formula; symmetry; case; functional; result; experiment
ordered Zr0.25Ti0.75Se3; Cm; under uniaxial strain of -0.5% in the [100] direction; HSE06+D3; "calculated Eg (direct) 0.916 eV; strain energy per atom 0.248 meV atom⁻¹; axial stress under uniaxial loading (tensile positive) -0.491 GPa"; -
Ga4Al3Sb4As3; R3m; -; PET-OMAD-S (machine-learned potential); "stiffness matrix element C44 26.41 GPa; VRH Poisson's ratio 0.271; Vickers hardness (empirical model) 4.460 GPa; polycrystalline longitudinal elastic wave velocity vl 4.389 km s⁻¹; vt (polycrystal) 2.462 km s⁻¹; Debye temperature derived from elastic moduli 275.0 K"; -
ordered InP0.25Sb0.75; R3m; -; r2SCAN; enthalpy of formation -0.23 eV/atom; -
1T-CrTe2; P-3m1; on the lattice of NbTe2; HSE06; calculated bandgap energy 0.00 eV; -
Fe3Ir4Si; I4/mmm; -; PET-OMat-S (machine-learned potential); average volume per atom 13.3 Å³/atom; -
SrBi2S4; R-3m; on the lattice of CaBi2S4; rev-vdW-DF2; "shear modulus (VRH average) 28.07 GPa; VRH-averaged elastic modulus E 71.38 GPa; stiffness matrix element C11 102.7 GPa; stiffness matrix element C12 33.08 GPa; stiffness matrix element C13 35.74 GPa"; -
MoRh3Al2; P4/mmm; -; PBEsol; enthalpy of formation -0.76 eV/atom; -
NiAs-type barium oxide; P63/mmc; -; LDA; bulk modulus B0 83 GPa; BaO (Fm-3m): bulk modulus 72 GPa (powder)
yttrium disulfide (YS2); C2/m; at the lattice parameters of LuS2; HSE06; "calculated Eg (direct) 3.071 eV; shear modulus (VRH average) 34.62 GPa; VRH-averaged elastic modulus E 92.09 GPa; VRH Poisson's ratio 0.330; polycrystalline longitudinal elastic wave velocity vl 5.923 km s⁻¹; vt (polycrystal) 2.983 km s⁻¹"; -
lanthanum stannate pyrochlore; -; under uniaxial strain of +1.5% in the [110] direction; HSE06; calculated bandgap energy 4.37 eV; unstrained La2Sn2O7 (cubic, Fd-3m): optical gap 3.93 eV (hydrothermal powder, 13 nm crystallites, from absorption edge, UV-vis diffuse reflectance)
VPt2Se3Te3; P31m; -; r2SCAN+D3(BJ); average volume per atom 23.2 Å³/atom; -
Ca2IrZnC; P4/mmm; at 10 GPa; PBEsol; density of states within about 0.2 eV of the Fermi energy 0.448 states/eV per atom; -